RaLaCuSe3 in Cmcm
functional: DFT-r2SCAN
formation energy: -1.84 eV/atom

orthorhombic antimony(III) oxide fluoride in Pna2₁, orthorhombic
functional: DFT-r2SCAN
formation energy: -1.87 eV/atom

monoclinic AgCl₄Hg in P2₁/c, monoclinic
functional: r²SCAN+rVV10
formation energy: -0.68 eV/atom

rhombohedral B₆MoTiW in R3m, rhombohedral
functional: DFT-r2SCAN
formation energy: -0.64 eV/atom

Ta4W6Al5 in Cmmm
functional: DFT-PBE
formation energy: -0.13 eV/atom

tetragonal BeMnSe₂ in I-42d, tetragonal
functional: r²SCAN+rVV10
formation energy: -0.90 eV/atom

monoclinic lithium magnesium orthosilicate in P2/c, monoclinic
functional: DFT-r2SCAN
formation energy: -2.70 eV/atom

orthorhombic Ge₂RhY in Immm, orthorhombic
functional: DFT-PBE
formation energy: -0.85 eV/atom

Fe2P2O7 in C2/c
functional: r²SCAN+U
formation energy: -2.16 eV/atom

hexagonal LaNiSb in P6₃/mmc, hexagonal
functional: DFT-r2SCAN
formation energy: -0.97 eV/atom

hexagonal ordered Ba₀.₅Sr₀.₅O in P6₃/mmc, hexagonal
functional: DFT-PBE
formation energy: -2.60 eV/atom

monoclinic Ca₂N₄SiZn₂ in C2/m, monoclinic
functional: DFT-r2SCAN
formation energy: -0.75 eV/atom

cubic LaRhTe in F-43m, cubic
functional: DFT-PBE
formation energy: -1.12 eV/atom

monoclinic BiBrO₅Te₂ in Cm, monoclinic
functional: r²SCAN+rVV10
formation energy: -1.12 eV/atom

rhombohedral Co₂Cu₂Ni in R-3m, rhombohedral
functional: DFT-r2SCAN
formation energy: 0.07 eV/atom

orthorhombic lithium cyanide in Pnma, orthorhombic
functional: DFT-r2SCAN
formation energy: -0.33 eV/atom
measured: formation enthalpy -121 kJ/mol

triclinic BrCl₅Cu in P-1, triclinic
functional: DFT-PBE
formation energy: -0.24 eV/atom

monoclinic AgBi₃S₅ in C2/m, monoclinic
functional: DFT-r2SCAN
formation energy: -0.38 eV/atom
measured: formation enthalpy -323.4 kJ/mol (298 K, EMF)

cubic LiMg₂Pt in Fm-3m, cubic
functional: DFT-PBE
formation energy: -0.63 eV/atom

MnFeP4 in P21212
functional: DFT-PBE
formation energy: -0.51 eV/atom

Rb2NiF6 in Fm-3m
functional: DFT-r2SCAN
formation energy: -2.50 eV/atom

monoclinic ordered Cs₀.₅Rb₁.₅S in P2₁/m, monoclinic
functional: r²SCAN+rVV10
formation energy: -1.25 eV/atom

Mg2PtO4 in Imma
functional: DFT-r2SCAN
formation energy: -2.00 eV/atom

CuFe(CN)3 in P-1
functional: DFT-r2SCAN
formation energy: 0.39 eV/atom

rhombohedral CCPSe in R3, rhombohedral
functional: DFT-PBE
formation energy: -0.23 eV/atom

tetragonal GeZr₂ in I4/mcm, tetragonal
functional: DFT-r2SCAN
formation energy: -0.81 eV/atom

NiBi3 in Pnma
functional: r²SCAN+rVV10
formation energy: 0.01 eV/atom
measured: formation enthalpy -8.001 kJ/mol (298.15 K, solution calorimetry in liquid Bi)

triclinic LiMoO₂ in P-1, triclinic
functional: DFT-r2SCAN
formation energy: -2.11 eV/atom

orthorhombic AlTaV in Cmcm, orthorhombic
functional: DFT-r2SCAN
formation energy: -0.25 eV/atom

FeO in Amm2
functional: r²SCAN+U
formation energy: -1.25 eV/atom
measured: FeO (wüstite, Fm-3m): formation enthalpy -1.41 eV/atom (298.15 K, actual composition about Fe0.95O)

rhombohedral MnRh₂Se₃Te in R-3m, rhombohedral
functional: r²SCAN+rVV10
formation energy: -0.56 eV/atom

orthorhombic ordered K₀.₅Na₀.₅OsO₃ in Imma, orthorhombic
functional: DFT-r2SCAN
formation energy: -1.40 eV/atom